Compound	Symmetry	System	Method	Volume [Å³ per atom]	observed
L12 Al3Y	-	-	rev-vdW-DF2	19	-
BaCaAg2Sn2	Imm2	-	r2SCAN+SOC	28	-
ordered W0.5Mo0.5N	Amm2	-	r2SCAN+D3(BJ)+SOC	10	-
WNb2Si2	P4/mbm	-	LDA	15	-
InGa2AlP4	I-4	-	MS-B86bl	22	-
ordered W0.5Mo0.5S2	P-6m2	ε_[11-20] = -1%, uniaxial	BEEF-vdW	19	-
SO2	Ama2	-	PBEsol	15	SO2 (Aea2): volume 18.45 Å³/atom (143 K, diffraction)
β-vanadium(V) oxide	-	+2.4% isotropic strain within the (001) plane	rVV10	12	unstrained V2O5 (Pmmn): volume 12.80 Å³/atom (292 K, diffraction)
Ba2Au3Ga	Pmm2	-	LDA	26	-
Ti4PtCu	Cmmm	-	r2SCAN	16	-
Ga5PAs3Sb	R3m	ε_[11-20] = +1.5%, uniaxial	PET-OMat-S (machine-learned potential)	25	-
Mg6ZnO7	I4/mmm	-	SevenNet-0 (machine-learned potential)	10	-